DFT results

Formula, Symmetry, System, Functional, Remark, Highest zone-center phonon [cm⁻¹], expt.
C11b Ti2Pd, -, -1.5% biaxial strain in the (001) plane, MEAM (force field), doubtful: it relaxed to a cell whose proportions differ from the given one's by over 8%; without LO-TO splitting, 260, -
rutile SnO2, P42/mnm, -, DFT-PBEsol, without LO-TO splitting, 734, "highest zone-centre phonon 776 cm⁻¹ (rutile, B2g Raman)"
hexagonal BaScGeH, "P-6m2, no. 187", -, PET-OMAD-S (machine-learned potential), without LO-TO splitting, 766, -
rock salt barium sulfide, "Fm-3m, no. 225", -, DFT (LDA), without LO-TO splitting, 154, highest zone-centre phonon 150 cm⁻¹ (infrared reflection TO mode)
cubic lithium oxide, "Fm-3m, no. 225", +0.75% shear strain between [001] and [110], rigid-ion Morse (force field), without LO-TO splitting, 567, "unstrained Li2O (antifluorite, Fm-3m): highest zone-centre phonon 520 cm⁻¹ (powder, Raman spectroscopy)"
hcp Sc, P63/mmc, -4.5% uniaxial strain along [0001], DFT-PBEsol, without LO-TO splitting, 271, unstrained Sc (P63/mmc): highest zone-centre phonon 230.5 cm⁻¹ (inelastic neutron scattering)
AlWMoNi, F-43m, -, DFT (LDA), without LO-TO splitting, 318, -
NaCl-type tin arsenide, -, at 3 GPa, WC, without LO-TO splitting, 112, -
rhombohedral RuAg, "R-3m, no. 166", -, DFT-PBEsol, without LO-TO splitting, 229, -
L10 PtZn, "P4/mmm, no. 123", at 5 GPa, DFT-PBEsol, without LO-TO splitting, 219, -
trigonal TiSi2C3, "P3m1, no. 156", -, DFT-PBEsol, without LO-TO splitting, 816, -
hexagonal YAuO2, "P63/mmc, no. 194", -, DFT-PBEsol, without LO-TO splitting, 686, -
GaAl2P2As, P3m1, -, DFT-PBEsol, without LO-TO splitting, 432, -
hexagonal beryllium, "P63/mmc, no. 194", at 2.5 GPa, DFT-r2SCAN, without LO-TO splitting, 724, -
cristobalite-type BPO4, I-4, -, PET-OMAD-S (machine-learned potential), without LO-TO splitting, 1090, -
delta′-niobium nitride, -, -, DFT-PBEsol, without LO-TO splitting, 662, -
trigonal TiSi3C4, "P3m1, no. 156", -, PET-OMAD-S (machine-learned potential), without LO-TO splitting, 855, -
cubic Ti3InN, "Pm-3m, no. 221", -, DFT-PBEsol, without LO-TO splitting, 603, -
cubic ceria, -, -2% biaxial strain in the (001) plane, DFT-PBEsol, without LO-TO splitting, 470, "unstrained CeO2 (fluorite, Fm-3m): highest zone-centre phonon 465 cm⁻¹"
15R-silicon carbide, "R3m, no. 160", -, DFT-PBEsol, without LO-TO splitting, 921, "highest zone-centre phonon 965 cm⁻¹ (15R, Raman)"
rhombohedral Ca2PI, "R-3m, no. 166", at 4 GPa, DFT-PBEsol, without LO-TO splitting, 282, -
delafossite AgRhO2, R-3m, -, MACE-MPA-0 (machine-learned potential), without LO-TO splitting, 522, -
L12 ScGa3, Pm-3m, -, DFT-PBEsol, without LO-TO splitting, 255, -
ω-Zr, P6/mmm, -, DFT-PBEsol, without LO-TO splitting, 148, -
BN, F-43m, -, DFT-PBE, without LO-TO splitting, 1026, "highest zone-centre phonon 1055 cm⁻¹ (zinc blende, UV Raman)"
tetragonal ordered Ga0.25Al0.75Sb, "I-42m, no. 121", -, DFT-PBEsol, without LO-TO splitting, 327, -
tetragonal LaAgSb2, "P4/nmm, no. 129", at 2 GPa, PET-OMAD-S (machine-learned potential), without LO-TO splitting, 159, "LaAgSb2 (P4/nmm) at ambient pressure: highest zone-centre phonon 151 cm⁻¹ (single crystal, 295 K, Raman)"
trigonal ordered Mg0.5Zn0.5Se, "P3m1, no. 156", -, PET-MAD-S 1.6+D3(BJ) (machine-learned potential), without LO-TO splitting, 302, -
cubic CaPb3, "Pm-3m, no. 221", -, PET-OMAD-S (machine-learned potential), without LO-TO splitting, 145, -
hcp lutetium, -, -, DFT-PBE, without LO-TO splitting, 121, -
AlB2-type TaB2, P6/mmm, -, DFT-PBEsol, without LO-TO splitting, 813, -
zircon-type lutetium phosphate, -, at 3 GPa, DFT-PBEsol, without LO-TO splitting, 1058, "LuPO4 (I41/amd) at ambient pressure: highest zone-centre phonon 1067 cm⁻¹ (295 K, micro-Raman)"